* GdPtSb (F-43m), (110) surface, ending in GdPtSb over GdPtSb: r2SCAN meta-GGA work function 3.58 eV
* Ni₇PtSi₈ (P1̄), (010) surface, terminated by Ni over Si, Ni and Si: r2SCAN meta-GGA work function 4.83 eV
* ScZr₅N₄ (C2/m), (001) surface, terminated by a half layer of Zr over Zr and N: r2SCAN meta-GGA work function 3.65 eV
* Ba₂TmCu₃O₆ (P4/mmm), (102) surface, terminated by a half layer of Tm over O: r2SCAN meta-GGA work function 3.66 eV
* MgAuGa (P6̄2m), (112̄1) surface, terminated by a half layer of Au over Ga: r2SCAN meta-GGA work function 4.06 eV
* BaAuSb (P63/mmc), (0001) surface, ending in half a plane of Ba over AuSb: r2SCAN+rVV10 work function 1.40 eV
* CaCu₂Si₂ (I4/mmm), (001) surface, terminated by Ca over Si: r2SCAN meta-GGA work function 2.73 eV
* perovskite SrIrO₃ (Pnma), (001) surface, terminated by a half layer of Sr₂Ir₂ over O: r2SCAN meta-GGA work function 3.36 eV [lab value: SrIrO3 (orthorhombic perovskite, Pnma): work function 5.3 eV (film, XPS secondary electron cut-off)]
* La₂Rh₃IrGe₄ (P4̄m2), (001) surface, terminated by Ge over 2 Rh: r2SCAN meta-GGA work function 4.68 eV
* Hg (P6/mmm), (10-10) surface, ending in Hg over Hg: r2SCAN meta-GGA work function 4.30 eV [lab value: Hg (solid, R-3m): work function 4.46 eV (polycrystal, 173 K, photoemission)]
* Mg₂NiCu₃ (R3̄m), (011̄2) surface, terminated by a half layer of Mg over NiCu: r2SCAN meta-GGA work function 3.99 eV
* RuRhGa₂ (Fm3̄m), (110) surface, terminated by RuRhGa₂ over RuRhGa₂: r2SCAN meta-GGA work function 4.74 eV